Calculated properties

According to DFT-HSE06, wurtzite-derived beryllium silicon nitride (-1.5% biaxial strain parallel to (010), zero out-of-plane strain) has an electron effective mass of 0.44 electron masses.
According to DFT-r2SCAN, rhombohedral intermetallic Pt₃Ni₄ (space group No. 146) has a magnetic moment of 0.64 μB per atom.
At the DFT-HSE06 level, LaGaN2 (space group P3121) shows a theoretical smallest direct gap of 4.009 eV.
At the PET-OMAD-S (machine-learned potential) level, Ni3Si (space group Pm-3m) (+2.4% shear strain between [110] and [001]) shows an energy relative to the unstrained cell of 2.488 meV/atom and a shear stress of 3.164 GPa.
According to MACE-MPA-0 (machine-learned potential), tetragonal europium strontium titanium oxide EuSrTi₂O₆ (space group No. 121) (biaxially strained by -1.5% in the (001) plane) has a volume of 12.0 Å³ per atom.
At the PET-OMat-S+D3(BJ) (machine-learned potential) level, monoclinic C₆H₆S₆ (space group No. 14) shows a volume of 12.9 Å³ per atom. Experimentally, it has a volume of 13.81 Å³/atom (293 K, diffraction).
According to GW (G₀W₀@PBEsol), rhombohedral B₂PAs (space group No. 160) (biaxially strained by +1.2% in the (101̄0) plane) has a theoretical band gap of 1.55 eV.
At the OFR2 level, AuAgCu2In2 (space group P3m1) shows a density of states within about 0.2 eV of the Fermi level of 0.240 states/eV per atom.
At the HSEsol level, tetragonal Cd₂SSe (space group No. 123) shows a theoretical band gap of 0.37 eV.
At the DFT-PBEsol level, Mg2Hg2Zn3S7 (space group Cm) shows an electron effective mass of 0.16 electron masses.
At the SOGGA11 level, triclinic magnesium manganese nitride Mg₂MnN₃ (space group No. 2) (-3% strain applied along the [001] axis) shows a magnetic moment of 0.00 μB per atom.
At the MS0 level, tetragonal cobalt gold silicide CoAu₇Si₂ (space group No. 139) shows a theoretical band gap of 0.00 eV.